Simulation summary

monoclinic AsHSr (space group No. 11) by DFT-r2SCAN => average volume per atom 22 Å3/atom
monoclinic CsSSiTe2Tl (space group No. 12) by r2SCAN+rVV10 => average volume per atom 36 Å3/atom
AcRhSbO6 (space group P-31c) by DFT-r2SCAN => average volume per atom 14 Å3/atom
Mg2AuN (space group R-3m) by DFT-r2SCAN => average volume per atom 14 Å3/atom
RbCoAsF6 (space group P1) by r2SCAN+U => average volume per atom 18 Å3/atom
tetragonal Cu2NiZn5 (space group No. 139) by DFT-r2SCAN => average volume per atom 12 Å3/atom
rhombohedral Co2Fe3O24P6W (space group No. 146) by r2SCAN+U => average volume per atom 12 Å3/atom
NaH3Se2O6 (space group P21/c) by DFT-r2SCAN => average volume per atom 12 Å3/atom
SrLaNiRuO6 (space group Pc) by r2SCAN+U => average volume per atom 12 Å3/atom
rhombohedral As3Be3Ho (space group No. 148) by DFT-r2SCAN => average volume per atom 18 Å3/atom
C4H11NO3S (space group P21/c) by r2SCAN+rVV10 => average volume per atom 8 Å3/atom [measured: volume 8.63 Å³/atom (180 K, diffraction)]
tetragonal AlMg7 (space group No. 139) by DFT-r2SCAN => average volume per atom 22 Å3/atom
monoclinic AlCuSr (space group No. 12) by DFT-r2SCAN => average volume per atom 24 Å3/atom
Ba4FePu3O12 (space group P-1) by r2SCAN+U => average volume per atom 16 Å3/atom
Cs5NbO4F2 (space group Amm2) by r2SCAN+rVV10 => average volume per atom 26 Å3/atom
orthorhombic FH8N2O3P (space group No. 33) by r2SCAN+rVV10 => average volume per atom 9 Å3/atom [measured: volume 9.03 Å³/atom (260 K, diffraction)]
tetragonal Al3GePt4Sr2 (space group No. 115) by DFT-r2SCAN => average volume per atom 20 Å3/atom
rhombohedral O6Rb3Rh2 (space group No. 148) by DFT-r2SCAN => average volume per atom 18 Å3/atom
orthorhombic CoMgNi14 (space group No. 38) by DFT-r2SCAN => average volume per atom 11 Å3/atom
cubic MoO6Sr2Ta (space group No. 225) by r2SCAN+U => average volume per atom 13 Å3/atom
Sc2ZrAs3 (space group Pnma) by DFT-r2SCAN => average volume per atom 20 Å3/atom
rhombohedral BaO6Se2Sr (space group No. 148) by DFT-r2SCAN => average volume per atom 18 Å3/atom
Nb2Ni2Zn (space group P4/mbm) by DFT-r2SCAN => average volume per atom 14 Å3/atom
monoclinic Cr4Ga3N3Y2 (space group No. 15) by DFT-r2SCAN => average volume per atom 14 Å3/atom
monoclinic AgRb2S8U3 (space group No. 8) by r2SCAN+rVV10 => average volume per atom 30 Å3/atom
YGaGe (space group Cc) by DFT-r2SCAN => average volume per atom 21 Å3/atom
(N2H5)(BF4) (space group C2/c) by r2SCAN+rVV10 => average volume per atom 8 Å3/atom [measured: volume 8.66 Å³/atom (200 K, diffraction)]
orthorhombic Li2O4Pu (space group No. 62) by r2SCAN+U => average volume per atom 11 Å3/atom
Cs3TiOF5 (space group I4mm) by DFT-r2SCAN => average volume per atom 21 Å3/atom
Cs2Cd3Cl8 (space group C2/m) by r2SCAN+rVV10 => average volume per atom 32 Å3/atom
Sc4GaTe (space group Pnma) by DFT-r2SCAN => average volume per atom 22 Å3/atom
tetragonal La5PdZn4 (space group No. 123) by DFT-r2SCAN => average volume per atom 26 Å3/atom